[DFT (LDA)] Mn₂PdAuSb₂ (space group P4̄m2): magnetic moment = 1.47 μB per atom
[PET-OMAD-S (machine-learned potential)] Cs2TlAlCl6 (space group P4/mmm): volume = 30.6 Å³ per atom
[DFT (LDA)] NbP6O12 (space group R-3), +2.4% biaxial strain in the (0001) plane: density of states within about 0.4 eV of the Fermi level = 0.286 states/eV per atom
[PBE0] RbCrSnSe₄ (space group P1), P1 order with 56% unlike pairs (remark: doubtful: it includes the strain energy of another functional's geometry): energy relative to the Pm order = -10.82 meV/atom
[LC-ωPBE] ordered Mg₀.₂₅Cd₀.₂₅Hg₀.₅Se (space group P1̄): calculated band gap = 6.62 eV
[DFT (LDA)] PtAu15 (space group P-6m2) (remark: doubtful: it includes the strain energy of another functional's geometry): formation energy = 0.04 eV per atom
[DFT-PBEsol] Mn₃Fe₃Pt₂Ni₂ (space group P4mm): density of states within about 0.2 eV of the Fermi level = 0.803 states/eV per atom, spin polarisation near the Fermi level = -3.71 %, largest spin moment on one atom = 3.519 μB
[vdW-DF2] SnPtS₄ (space group C2/m), on the lattice of SnPtSe4: calculated band gap = 0.84 eV
[DFT-PBEsol] TiCoSi (space group F4̄3m): elastic constant C44 = 45.48 GPa, Poisson's ratio (Hill average) = 0.363, longitudinal speed of sound in a polycrystal = 6.765 km/s, transverse speed of sound in a polycrystal = 3.139 km/s, elastic Debye temperature = 436.5 K
[DFT-PBEsol] PbZn₄Se₅ (space group I4/mmm): density of states within about 0.2 eV of the Fermi level = 0.175 states/eV per atom
[DFT-HSE06] TiMo₂TaS₈ (space group P6̄m2): calculated band gap = 0.00 eV
[DFT-PBEsol] Sc₂NiAg (space group P4/mmm): calculated band gap = 0.00 eV
[DFT (LDA)] MgCo₂AsP (space group I4mm): density of states within about 0.2 eV of the Fermi level = 0.634 states/eV per atom
[AM05] tungsten (space group Pm3̄n) (remark: doubtful): density of states within about 0.2 eV of the Fermi level = 0.358 states/eV per atom
[DFT (LDA)] ordered Zr₀.₅Ti₀.₅Se₂ (space group P2/m), -2% uniaxial strain along [010]: density of states within about 0.2 eV of the Fermi level = 0.258 states/eV per atom, energy relative to the unstrained cell = 2.948 meV/atom, uniaxial stress, positive in tension = -2.186 GPa
[DFT-r2SCAN] TlSe-type indium monotelluride, -2.4% biaxial strain in the (100) plane: volume = 32.4 Å³ per atom; vs measured: unstrained InTe (Fm-3m): volume = 29.22 Å³/atom (diffraction)
[DD-RSH-CAM] ordered InSe₁.₂₅S₀.₇₅ (space group Cm), Cm order with 40% unlike pairs: calculated band gap = 1.20 eV
[DFT-HSE06] TaVO₅ (space group Pmc2₁), +4.5% biaxial strain in the (001) plane: calculated smallest direct gap = 2.866 eV
[r2SCAN+rVV10] Pb₄O₂TeSe (space group Amm2): electron effective mass = 0.43 electron masses
[DFT-r2SCAN] SrFeAl₂ (space group Cmcm) (remark: not the ground state): formation energy = -0.09 eV per atom
[rVV10] ZrW₂Se₄Te₂ (space group P3m1): volume = 24.3 Å³ per atom
[rev-vdW-DF2] GeSi₆C₃ (space group R3m), at 1.5 GPa: volume = 13.9 Å³ per atom
[PET-MAD-S 1.6 (machine-learned potential)] NaIn₃Sb₂Te₂ (space group P4̄m2): elastic constant C44 = 1.68 GPa, Poisson's ratio (Hill average) = 0.409, longitudinal speed of sound in a polycrystal = 2.835 km/s, transverse speed of sound in a polycrystal = 1.113 km/s, elastic Debye temperature = 113.0 K
[GW (G₀W₀@HSE06)] B₄BiAsSb₂ (space group Amm2), -1.6% biaxial strain in the (001) plane: calculated smallest direct gap = 1.192 eV, median energy of the optical transitions = 5.521 eV